DFT results

K2CN2 (C2/m) by LAK → V/N 17.8 Å3/atom
gamma-elemental nitrogen, at p = 4 GPa by DD-PBE0 → calculated lowest direct band-gap energy E_dir 12.36 eV; vs measured: N2 (Pa-3): optical gap = 8.5 eV (film, 6 K, VUV absorption)
CdSnZn₂O₄ (cadmium tin zinc oxide) (P2/m) by r2SCAN → median optical excitation energy 4.580 eV
chalcopyrite cadmium tin diarsenide, biaxially strained by +3% in the (001) plane, cell otherwise fixed by r2SCAN → average nearest-neighbour interatomic distance 2.683 Å, smallest first-neighbour distance of cadmium 2.723 Å, longest Cd bond length in the first coordination shell 2.723 Å